RPBE run on clausthalite (PbSe), (110) surface plane, 11.0-Å-thick slab finished: ionization potential = 4.29 eV
DFT-PBE run on rhombohedral ordered Cd₀.₄Zn₀.₆S₀.₈Se₀.₂(112̄0) slab (space group #160), 8.0-Å-thick slab finished: ionization potential = 6.07 eV
DFT-PBEsol run on rhombohedral GaInS₃(112̄0) slab (space group #161), 6.4-Å-thick slab finished: ionization potential = 6.30 eV
DFT-PBE run on alpha-quartz SiO₂(0001) slab, 5.5-Å-thick slab finished: ionization potential = 8.25 eV; vs lab value: SiO2 (amorphous): ionisation energy 9.4 eV
DFT-HSE06 run on BiLaI₆, neutral lanthanum antisite on the bismuth site in a sheet, 32-atom supercell finished: ionization potential = 7.38 eV
HSE06@PBE run on hexagonal SnO₂ (space group #186), ultrathin sheet, layer count 3 (remark: doubtful) finished: ionization potential = 9.60 eV; vs lab value: SnO2 (P42/mnm): ionisation energy 8.6 eV
DFT-PBEsol run on monoclinic AgKSb₂S₄(100) slab (space group #5), 6.8-Å-thick slab finished: ionization potential = 4.81 eV
DFT-PBE run on ZnTe (space group F-43m), (110) surface, 6.6 Å film finished: ionization potential = 5.25 eV; vs lab value: ionisation energy 5.75 eV ((110) face)
DFT (LDA) run on β-RuP₄(001) slab (space group #2), 18.8-Å-thick slab finished: ionization potential = 5.26 eV
PBE+D3(BJ) run on monoclinic MoSTe (space group #8), ultrathin sheet, layer count 2 finished: ionization potential = 4.89 eV
HSE06@PBE run on Ta2O5 (space group C2/m), (001) surface, 10.3 Å film finished: ionization potential = 7.44 eV
DFT-PBEsol run on 3R-InAgO₂(112̄0) slab, 6.6-Å-thick slab finished: ionization potential = 5.21 eV
revPBE run on tetragonal TiSrBaO₄(100) slab (space group #107), 9.8-Å-thick slab finished: ionization potential = 3.56 eV
HSEsol run on ZrTiO4 (space group I-4m2), (100) surface, 3.9 Å film finished: ionization potential = 8.35 eV
DFT-HSE06 run on rhombohedral Al₂S₃(101̄0) slab (space group #167), 5.2-Å-thick slab finished: ionization potential = 7.37 eV
HSEsol run on monoclinic ordered Hf₀.₅Zr₀.₅S₂ (space group #10), ultrathin sheet, layer count 2 finished: ionization potential = 6.93 eV
DFT-PBEsol run on rhombohedral ordered In₀.₂Ga₀.₆Al₀.₂P(112̄0) slab (space group #160), 3.9-Å-thick slab finished: ionization potential = 5.67 eV
DFT-PBEsol run on trigonal ordered Sc₀.₅Ga₀.₅N(112̄0) slab (space group #156), 8.4-Å-thick slab finished: ionization potential = 4.41 eV
rev-vdW-DF2 run on monoclinic ordered Sn₀.₅Ge₀.₅Se₀.₅Te₀.₅ (space group #6), ultrathin sheet, layer number N = 1 (remark: doubtful) finished: ionization potential = 4.88 eV
DFT (LDA) run on trigonal PbSnSSe(112̄0) slab (space group #156), 8.1-Å-thick slab (remark: doubtful: the cells may differ in a second way, such as a distortion that only some of them made, so their differences needn't come from the stated change) finished: ionization potential = 4.68 eV
DFT-PBEsol run on monoclinic Ga₂O₃(100) slab, 11.9-Å-thick slab finished: ionization potential = 7.07 eV
HSE06@PBE run on epsilon-GaTe, ultrathin sheet, layer count 3 finished: ionization potential = 4.91 eV; vs lab value: GaTe (C2/m): ionisation energy 4.95 eV
DFT-PBE run on trigonal ordered Mg₀.₅Cd₀.₅Se(112̄0) slab (space group #156), 8.6-Å-thick slab finished: ionization potential = 6.07 eV
LAK run on RbAsF6 (space group R-3), (11-20) surface, 11.4 Å film finished: ionization potential = 9.98 eV